First-principles data

LAK run on Ba2BiInS5 (Cmc21) finished: lattice constant a = 4.235 angstrom, unit cell dimension b = 18.791 angstrom, c-axis lattice parameter = 13.059 angstrom [experiment: a = 4.253, b = 18.252, c = 12.685 Å (293 K, diffraction, on the paper's own axes)]
revTPSS run on olivine-type Mg2GeSe4 finished: lattice constant a = 13.507 angstrom, unit cell dimension b = 7.857 angstrom, c-axis lattice parameter = 6.347 angstrom
r²SCANh run on WOF4 (P-1) finished: lattice constant a = 5.101 angstrom, unit cell dimension b = 8.667 angstrom, c-axis lattice parameter = 8.691 angstrom, α = 112.17 degrees, angle between the a and c axes = 93.43 degrees, interaxial angle gamma = 93.70 degrees
SCAN run on trigonal Li2ZrF6 finished: lattice constant a = 4.930 angstrom, c-axis lattice parameter = 4.631 angstrom [experiment: a = 4.97, c = 4.66 Å]
AM05 run on Bi2ZnB2O7 (Pba2) finished: lattice constant a = 10.829 angstrom, unit cell dimension b = 11.003 angstrom, c-axis lattice parameter = 4.907 angstrom [experiment: a = 10.823, b = 11.016, c = 4.884 Å (293 K, diffraction, on the paper's own axes)]
r²SCAN+D4 run on monazite-type SrCrO4 finished: lattice constant a = 6.711 angstrom, unit cell dimension b = 7.363 angstrom, c-axis lattice parameter = 8.568 angstrom, angle between the a and c axes = 126.69 degrees [experiment: a = 7.065, b = 7.376, c = 6.741 Å (monazite-type, P21/n setting, powder XRD, on the paper's own axes)]
r²SCANh run on Cs2CrO4 (Pnma) finished: lattice constant a = 8.440 angstrom, unit cell dimension b = 6.285 angstrom, c-axis lattice parameter = 11.197 angstrom [experiment: a = 8.363, b = 6.226, c = 11.135 Å (diffraction, on the paper's own axes)]
HSE06+D3 run on BaNd2ZnO5 (I4/mcm) finished: lattice constant a = 6.690 angstrom, c-axis lattice parameter = 11.438 angstrom [experiment: a = 6.775, c = 11.548 Å (diffraction)]